Computed values

According to BEEF-vdW, Pd9CoHf2 in #123 has a V/N of 16.0 Å³ per atom.
According to DFT-PBEsol, Al3CoW2 in #166 (+1.5% biaxial strain in the (0001) plane) has a V/N of 13.8 Å³ per atom.
At the DFT-PBEsol level, RuPd3Co4 in #71 shows a V/N of 12.5 Å³ per atom.
According to DFT-r2SCAN, InTi3O in #63 has a V/N of 14.9 Å³ per atom.
At the DFT-HSE06 level, Sn2FeZr4Hf2 in #38 shows a V/N of 21.1 Å³ per atom.
According to r2SCAN+D3(BJ), C4H5ClN2O4 in P21/c (at 1.5 GPa) has a V/N of 9.3 Å³ per atom. Measurements on C4H5ClN2O4 (P21/c) at ambient pressure find a volume of 10.63 Å³/atom (294 K, diffraction).
At the EAM (force field) level, C14 TaCo2 in P63/mmc (+2.4% biaxial strain in the (10-10) plane) shows a V/N of 13.3 Å³ per atom. Experimentally, unstrained TaCo2 (Fd-3m) has a volume of 12.59 Å³/atom (diffraction).
According to rSCAN, InS in Fm-3m (at 1.5 GPa) has a V/N of 21.8 Å³ per atom. When InS (Pnnm) at ambient pressure is measured, the volume is 23.29 Å³/atom (diffraction).